Crystal	Symmetry	Case	Theory	Remark	Result	measured
InAuYLi	F-43m	on the lattice of LiYAuAl	HSEsol	-	calculated E_g^dir 1.424 eV	-
Mg2Cd3SSe4	R3m	-	PBEsol	-	volume 27 A^3/atom	-
AgLa	Cmcm	-	HSE06	-	calculated bandgap 0.0 eV	AgLa (Pm-3m): band gap 0 eV (a metal, no gap)
BeMg2O3	Cc	-	r2SCAN	-	formation enthalpy -2.8 eV per atom	-
Sn2YN3	P-3m1	-	r2SCAN+SOC	-	volume 14 A^3/atom	-
Zr6CO5	P4/mmm	-	SevenNet-l3i5 (machine-learned potential)	-	arithmetic mean of the Voigt and Reuss shear moduli 76.25 GPa; VRH Young's modulus 205.3 GPa; single-crystal elastic constant C11 351.2 GPa; single-crystal elastic constant C12 238.6 GPa; single-crystal elastic constant C13 141.2 GPa; single-crystal elastic constant C33 297.4 GPa	-
IrBaGe	P4/nmm	+3% biaxial strain in the (001) plane	r2SCAN	doubtful: it relaxed to a cell whose proportions differ from the given one's by over 8%	softest optical mode frequency at q = 0 (negative if unstable) 64.36 1/cm	-
Ti5HfC3	P31m	-	HSE06	-	volume 14 A^3/atom	-